[r²SCAN] Nb6Mo5Al [Immm]: permittivity at 633 nm (ε1) = -4.5, permittivity at 633 nm (ε2) = 32
[r²SCAN] monoclinic Pt1 Sc3 Sn3 [C2/m, No. 12]: unscreened plasma energy of free electrons = 2.33 eV, least unscreened plasma energy over polarisations = 1.82 eV, lowest plasmon = 14.32 eV, sunlight absorbed by an opaque piece = 48 %, daylight through a 10 nm film = 26 %, width of hyperbolic range = 0.00 eV
[r2SCAN+rVV10] cubic At6 Cs2 Hf1 [Fm-3m, No. 225]: nearest neighbours (Hf–At) = 2.94 Å, nearest neighbours (Cs–At) = 4.20 Å
[r2SCAN + SOC] monoclinic In1 K1 P1 [C2/m, No. 12]: valence spin splitting = 0.00 meV, valence spin splitting coefficient α = 0.00 eV Å, conduction spin splitting = 0.00 meV, conduction spin splitting coefficient α = 0.00 eV Å
[r2SCAN+rVV10] Sr2AgAu3Sb4 [P-4m2]: mean Bader basin volume (Sr) = 20.5 Å³, mean Bader basin volume (Ag) = 21.5 Å³, mean Bader basin volume (Au) = 27.1 Å³, mean Bader basin volume (Sb) = 27.7 Å³
[r²SCAN] SrBiO3 [C2/c]: volume = 15.6 Å³/atom; vs experimental value: SrBiO3 (P21/c): volume 15.38 Å³/atom (diffraction)
[r²SCAN] orthorhombic Ag1 Bi2 Pd8 [Immm, No. 71]: elastic constant (C44) = 57.2 GPa, elastic constant (C55) = 47.5 GPa, elastic constant (C66) = 47.2 GPa
[r2SCAN shifted to the HSE06 gap] tetragonal ordered Ag2Se0.5S0.5 [P4mm, No. 99]: refractive index at 589 nm (across c) = 3.25, refractive index at 589 nm (along c) = 2.85
[r2SCAN+rVV10 shifted to the HSE06 gap] orthorhombic Cl4 H2 Ra1 [Fddd, No. 70]: refractive index at long wavelengths = 1.67, electronic permittivity = 2.79, refractive index at 589 nm = 1.69, birefringence at long wavelengths = 0.134, birefringence at 589 nm = 0.143, Abbe number = 45
[HSE] orthorhombic Cs1 Sb1 Tl2 [Cmcm, No. 63]: calculated band gap with spin-orbit coupling = 0.00 eV
[r²SCAN] tetragonal Ge1 La2 Rh4 Sb3 [P-4m2, No. 115]: calculated band gap = 0.00 eV
[r2SCAN+U] triclinic As1 Ni2 O6 Zn1 [P1, No. 1]: mean Bader charge (Zn) = 1.40 e, mean Bader charge (Ni) = 1.41 e, mean Bader charge (As) = 2.82 e, mean Bader charge (O) = -1.18 e
[r²SCAN] tetragonal Pd1 Pt4 Sn3 Sr2 [P-4m2, No. 115]: absorption of a small sphere in water (400 to 700 nm) = 26 μm²/μm³, absorption of a small sphere in water (700 to 1350 nm) = 6.6 μm²/μm³
[r2SCAN+rVV10] triclinic C11H5AuCl2F5N [P-1, No. 2]: electron mass (along b) = 0.33 m_e, electron mass (at 13° from the normal to the bc plane) = 18 m_e, electron mass (normal to the ab plane) = 26 m_e
[r2SCAN+rVV10] Al(NH3)2Br3 [C2/m]: mean Bader basin volume (Al) = 4.3 Å³, mean Bader basin volume (N) = 14.8 Å³, mean Bader basin volume (H) = 3.5 Å³, mean Bader basin volume (Br) = 36.8 Å³
[r2SCAN+rVV10] Rb7ZrP4 [Pmn21]: volume = 34.4 Å³/atom
[r²SCAN] tetragonal Ce1 Os1 Si1 [P4/nmm, No. 129]: electrons per atom (filled shells, Si 3p) = 2.7, band centre from the Fermi level (filled shells, Si 3p) = -3.38 eV
[r²SCAN] MgNi7B3 [I41/amd]: shear modulus = 86.5 GPa, Young's modulus = 230 GPa, Poisson ratio = 0.33, density = 7.38 g/cm³, hydrostatic bulk modulus = 220 GPa, universal anisotropy index = 0.02
[r²SCAN] monoclinic Ni1 Pt1 Zn1 [Cm, No. 8]: calculated band gap with spin-orbit coupling = 0.00 eV
[r²SCAN] Ti6Ir5Ge [C2/m]: electrons per atom (filled shells, Ti 3d) = 2.9, band centre from the Fermi level (filled shells, Ti 3d) = -2.59 eV, electrons per atom (filled shells, Ir 5d) = 8.0, band centre from the Fermi level (filled shells, Ir 5d) = -3.53 eV, electrons per atom (filled shells, Ge 4s) = 1.4, band centre from the Fermi level (filled shells, Ge 4s) = -9.74 eV
[r2SCAN+U] monoclinic F7 Hf1 Pu1 [P2_1, No. 4]: energy of formation = -4.11 eV/atom
[r²SCAN] rhombohedral Al1 Cs2 O12 U3 [R-3m, No. 166]: width of hyperbolic range = 0.00 eV, mean interband ε2 from 800 to 2500 nm = 1.4
[r²SCAN] tetragonal Ga1 In2 Ti5 [I4/mmm, No. 139]: nearest neighbours (Ti–Ga) = 2.85 Å, nearest neighbours (Ti–Ti) = 2.85 Å, nearest neighbours (In–In) = 2.89 Å
[HSE] rhombohedral Lu1 Te2 Tl1 [R-3m, No. 166]: calculated least direct gap = 2.07 eV, calculated band gap with spin-orbit coupling = 0.79 eV, calculated least direct gap with spin-orbit coupling = 1.80 eV